Calculated properties

| formula | symmetry | case | functional | result | experiment |
|---|---|---|---|---|---|
| Y3Zn2Ga | P-3m1 | - | DFT (PBEsol) | formation energy -0.46 eV per atom | - |
| LaPtSn | P-6m2 | -3.6% (11-20) biaxial strain | DFT (PBEsol) | volume 23.2 Å³ per atom | unstrained LaPtSn (Pnma): volume = 23.63 Å³/atom (diffraction) |
| orthorhombic nickel monogermanide | - | -0.8% (010) biaxial strain | HSE06 hybrid DFT | lowest optical phonon at the zone centre (negative if imaginary) 107.0 cm⁻¹ | - |
| CsAlSe3 | Cc | +1.6% biaxial strain in the (001) plane | PET-OMAD-S (machine-learned potential) | volume 32.5 Å³ per atom | - |